DFT results

| formula | symmetry | observed | theory | remark | calculated band gap [eV] |
|---|---|---|---|---|---|
| Y₃MgAs₃Te | I4̄3m | - | r²SCAN | without spin-orbit coupling | 0.0 |
| PbCd₂TiO₆ | R3 | - | HSE06 | - | 2.4 |
| ZnBe₃Se₄ | P4̄m2 | - | DD-RSH-CAM with spin-orbit coupling | - | 3.7 |
| TiSeI | P2₁/c | - | r2SCAN+rVV10 | - | 0.0 |
| TlNdS₂ | R3̄m | - | HSE06 | 4f levels left out | 2.2 |
| HfNbONS2 | P21 | - | DD-r2SCANH with spin-orbit coupling | - | 2.4 |
| ordered Ga₀.₂₅Al₁.₇₅Te₃ | Pm | - | HSE06 | - | 1.4 |
| LiCuO2 | P21/c | - | HSE06 | - | 2.8 |
| cadmium silicon arsenide (CdSiAs₂) | Pmc2₁ | CdSiAs2 (chalcopyrite, I-42d): band gap 1.51 eV | HSEsol | - | 0.5 |
| CuBe₃GaO₅ | P3m1 | - | HSE06 | - | 3.1 |
| Cu₅Te₄ | Pmm2 | - | r²SCAN | - | 0.0 |
| Sr₂AgO₃ | Cmcm | - | r2SCAN+rVV10 | - | 1.2 |
| ordered CaTa₀.₅Nb₀.₅O₂F | Pm | - | HSE06 | - | 2.2 |
| Zn₅Ga₁₂O₂N₁₄ | Pnnm | - | HSE06 | - | 1.9 |
| osarsite (OsAsS) | - | band gap 1.3 eV | HSE06 | - | 1.9 |
| MgBe₃Te₄ | Pmn2₁ | - | DD-r2SCANH with spin-orbit coupling | - | 3.2 |
| MgBe₃O₄ | P4̄3m | - | DD-RSH-CAM | - | 9.7 |
| trifluorosulfonium tetrafluoroborate ((SF₃)(BF₄)) | P6₃mc | - | HSE06+D3 | - | 7.9 |
| K₂CdSnTe₄ | I4̄2m | - | HSE06 | - | 1.4 |
| TiWMo₂O₈ | Cmc2₁ | - | HSE06 | - | 1.9 |
| type-VIII clathrate tin | - | Sn (Fd-3m): band gap 0 eV (at an unstated temperature) | HSE06 | - | 1.1 |
| Be₇SiN₆ | P4₂/nnm | - | DD-RSH-CAM | - | 4.8 |
| Zn2Pt2HfO8 | Pnnm | - | HSE06 | - | 2.9 |
| LaCuZnAs₂ | P3m1 | - | HSE06 | - | 0.5 |